First-principles data

* BiAg₂Pd in F-43m: r²SCAN bulk modulus K 99 GPa
* Ge₅Te₆ in C2/m: r2SCAN+rVV10 bulk modulus K 44 GPa
* Hf₈C₂N₃ in C2/m: r²SCAN bulk modulus K 201 GPa
* Pb₃CdZr₅ in P6₃/mcm: r²SCAN bulk modulus K 105 GPa
* Ga₂CuPdSc₄ in R-3m: r²SCAN bulk modulus K 97 GPa
* zircon-type LuPO₄: r²SCAN bulk modulus K 162 GPa [experiment: bulk modulus 184 GPa (powder, high-pressure X-ray diffraction)]
* Cd₂Rb₃Cl₂F₅ in I4/mmm: r²SCAN bulk modulus K 36 GPa
* Mg₃La₅ in P4/mmm: r²SCAN bulk modulus K 30 GPa
* Ca₅P₄ in Cmce: r²SCAN bulk modulus K 55 GPa
* YMgInAl in Pmmm: r²SCAN bulk modulus K 63 GPa
* Y2Au4Zn in C2/m: r²SCAN bulk modulus K 103 GPa
* HfZrCu2Sn4 in P4mm: r²SCAN bulk modulus K 103 GPa